Calculated properties

Compound  Space group  Case  Functional  Remark  Result  lab value
Au2HgGeTeSSe2  P1  -  DFT (PBEsol)  -  density 8.160 g/cm³; mean distance to the nearest neighbour 2.444 Å; lattice constant a 5.974 Å; lattice constant b 6.110 Å; lattice constant c 6.879 Å; mean distance from the Au site to its 4 nearest neighbours 2.640 Å  -
rhombohedral CaZrO3  R3c  -  rigid-ion Morse (force field)  -  lowest optical phonon at the zone centre (negative if imaginary) 157.7 cm⁻¹  -
cubic GaPd2Cu  Fm-3m  -  PBEsol+SOC  -  density of states within about 0.2 eV of the Fermi level 0.440 states/eV per atom  -
CsLaIn2I6  R3  +0.8% biaxial strain in the (0001) plane  DFT (PBEsol)  -  calculated band gap 2.0 eV  -
wurtzite InSb  P63mc  +5.4% shear strain between [1-100] and [0001]  rev-vdW-DF2  without LO-TO splitting  highest zone-center phonon 169 cm-1  unstrained InSb (zincblende, F-43m): highest zone-centre phonon = 179.6 cm⁻¹ (300 K, polarized micro-Raman)
SrLaCo  Cmcm  -  MACE-MPA-0 (machine-learned potential)  -  formation energy 0.0 eV/atom  -
orthorhombic W3MoRu2  Cmmm  -  MS0  -  density of states within about 0.2 eV of the Fermi level 0.772 states/eV per atom  -
tetragonal RhNiSb  P4/nmm  -  DFT (PBEsol)  -  lowest optical phonon at the zone centre (negative if imaginary) 79.53 cm⁻¹; resistivity from phonons at 300 K (in the basal plane) 12.53 μΩ cm; resistivity from phonons at 300 K (along c) 16.36 μΩ cm; electron-phonon coupling constant λ 0.111; electrons' mean free path at 300 K 23.32 nm  -